PBE+SOC run on Heusler Ni2ZnGe, under 3 GPa pressure finished: density of states within about 0.2 eV of the Fermi level = 0.458 states/eV per atom, mean Fermi velocity = 6.569 10⁵ m/s
RPBE run on Ag1 Au1 Sn1 [I4/mmm] finished: density of states within about 0.2 eV of the Fermi level = 0.343 states/eV per atom
GGA-PBE run on Fe1 Ni3 [Pmmn], (001)-plane biaxial strain: +3%, cell clamped out of plane finished: density of states within about 0.2 eV of the Fermi level = 0.978 states/eV per atom, spin polarisation near the Fermi level = -66.71 %, largest spin moment on one atom = 2.887 μB, mean in-plane stress, positive in tension = 11.27 GPa [experimental value: unstrained Fe1 Ni3 (Cu3Au type, Pm-3m): ordered moment = 2.97 μB (for Fe, ordered, neutron diffraction)]
r2SCAN+rVV10 run on Bi1 Sb1 Se4 Sn1 [R3m] finished: density of states within about 0.2 eV of the Fermi level = 0.350 states/eV per atom
GGA-PBEsol run on As1 Nb1 P3 W1 [Cm], under 16 GPa pressure finished: density of states within about 0.2 eV of the Fermi level = 0.349 states/eV per atom
GGA-PBE run on Co1 Fe1 O4, free-standing 2D crystal, biaxially strained in plane by +3% finished: density of states within about 0.2 eV of the Fermi level = 0.558 states/eV per atom, spin polarisation near the Fermi level = -84.62 %, largest spin moment on one atom = 1.986 μB
rev-vdW-DF2 run on Co1 Ge1 Ni1 Si1 [Pmn2_1], ε_[100] = -2.25%, uniaxial finished: density of states within about 0.2 eV of the Fermi level = 0.390 states/eV per atom
LAK run on Al5 Co1 W2 [P4/mmm], ε_[100] = +1%, uniaxial finished: density of states within about 0.2 eV of the Fermi level = 0.262 states/eV per atom, spin polarisation near the Fermi level = -62.62 %, largest spin moment on one atom = 1.843 μB
LAK run on Al4 C2 Ge1 [R3m], under 16 GPa pressure finished: density of states within about 0.2 eV of the Fermi level = 0.290 states/eV per atom
GGA-PBEsol run on Cu4 Sc1 Y3 [Im-3m], +1% (111) biaxial strain finished: density of states within about 0.2 eV of the Fermi level = 0.642 states/eV per atom, energy relative to the unstrained cell = 1.655 meV/atom, mean in-plane stress, positive in tension = 1.456 GPa
vdW-DF-cx run on Al2 Ca1 [P6/mmm], initial symmetry P-3m1 finished: density of states within about 0.2 eV of the Fermi level = 0.428 states/eV per atom, energy relative to the P6/mmm structure = -2.20 meV/atom
r²SCAN run on Ba2 O6 Pb1 Sn1 [P4/mmm] (remark: doubtful) finished: density of states within about 0.2 eV of the Fermi level = 0.023 states/eV per atom
GGA-PBEsol run on Co1 Cu2 Ni1 [P4mm], -2.4% (001) biaxial strain finished: density of states within about 0.2 eV of the Fermi level = 0.719 states/eV per atom, mean Fermi velocity = 3.536 10⁵ m/s, spin polarisation near the Fermi level = -46.57 %, largest spin moment on one atom = 1.538 μB
GGA-PBE run on L11 NiCu (remark: doubtful) finished: density of states within about 0.2 eV of the Fermi level = 0.854 states/eV per atom
DFT-LDA run on Ni2NCl [P-4m2] (remark: doubtful) finished: density of states within about 0.2 eV of the Fermi level = 0.518 states/eV per atom
vdW-DF-cx run on Hf1 N5 Ti2 Zr2 [R3m], (0001)-plane biaxial strain: +1.5%, cell clamped out of plane finished: density of states within about 0.2 eV of the Fermi level = 0.394 states/eV per atom
vdW-DF-cx run on PtTe2 [P-3m1] finished: density of states within about 0.2 eV of the Fermi level = 0.421 states/eV per atom
r2SCAN+rVV10 run on Fe2CoPt5 [P4/mmm] finished: density of states within about 0.2 eV of the Fermi level = 0.456 states/eV per atom, spin polarisation near the Fermi level = -14.74 %, largest spin moment on one atom = 3.401 μB
GGA-PBE run on Nb1 O6 Sc2 Sr1 [R32] finished: density of states within about 0.2 eV of the Fermi level = 0.477 states/eV per atom
PBE+D4 run on Au1 Se3 [P4/mmm] finished: density of states within about 0.2 eV of the Fermi level = 0.440 states/eV per atom, mean Fermi velocity = 11.29 10⁵ m/s
DFT-LDA run on Sb1 Te1 [Fm-3m], initial symmetry R-3m (remark: doubtful) finished: density of states within about 0.2 eV of the Fermi level = 0.640 states/eV per atom
DFT-LDA run on N5 Ti2 V1 Zr2 [R-3m], (0001)-plane biaxial strain: +1.6%, cell clamped out of plane finished: density of states within about 0.2 eV of the Fermi level = 0.502 states/eV per atom
r2SCAN+rVV10 run on hexagonal Pd2Ge [P-62m] finished: density of states within about 0.2 eV of the Fermi level = 0.229 states/eV per atom
r²SCAN run on CuGaO2 [R3m], +2.25% uniaxial strain along [11-20] finished: density of states within about 0.2 eV of the Fermi level = 0.321 states/eV per atom
GGA-PBEsol run on trimanganese silicide [Fm-3m] (remark: doubtful) finished: density of states within about 0.2 eV of the Fermi level = 0.932 states/eV per atom, mean Fermi velocity = 1.799 10⁵ m/s, spin polarisation near the Fermi level = 75.86 %, largest spin moment on one atom = 2.240 μB, Drude plasma energy (mean over directions) = 3.007 eV, resistivity times mean free path, ρλ (mean over directions) = 11.25 10⁻¹⁶ Ω m² [experimental value: ordered moment = 0.19 μB (single crystal, for Mn, single-crystal neutron diffraction)]
r2SCAN+D4 run on Ag4Cu3In3 [Amm2], at 20 GPa finished: density of states within about 0.2 eV of the Fermi level = 0.233 states/eV per atom
GGA-PBE run on tantalum(IV) sulfide, free-standing 2D crystal finished: density of states within about 0.2 eV of the Fermi level = 0.748 states/eV per atom
DFT-LDA run on palladium finished: density of states within about 0.2 eV of the Fermi level = 2.082 states/eV per atom, mean Fermi velocity = 3.066 10⁵ m/s, shear modulus (Hill average) = 60.97 GPa, Young's modulus (Hill average) = 168.1 GPa, elastic constant C11 = 274.9 GPa, elastic constant C12 = 207.7 GPa [experimental value: shear modulus = 44.1 GPa (polycrystal, 293 K), Young's modulus = 123 GPa (polycrystal, 293 K), C11 = 234.1 GPa (0 K, low-temperature limit), C12 = 176 GPa (cubic, single crystal)]
BLYP run on Ca2CuNiO6 [P4/mmm] finished: density of states within about 0.2 eV of the Fermi level = 0.870 states/eV per atom, spin polarisation near the Fermi level = -54.52 %
GGA-PBE run on Bi1 In1 La1 Rh2 [I4mm] finished: density of states within about 0.2 eV of the Fermi level = 0.711 states/eV per atom
GGA-PBEsol run on Ba1 Bi1 Mn1 Pb1 [Imm2], +3.6% strain along [001], no Poisson relaxation finished: density of states within about 0.2 eV of the Fermi level = 0.598 states/eV per atom, largest spin moment on one atom = 3.995 μB
GGA-PBE run on Ni4 Ti1 W1 [C2/m], +1% (010) biaxial strain finished: density of states within about 0.2 eV of the Fermi level = 0.671 states/eV per atom, energy relative to the unstrained cell = 2.180 meV/atom, mean in-plane stress, positive in tension = 2.888 GPa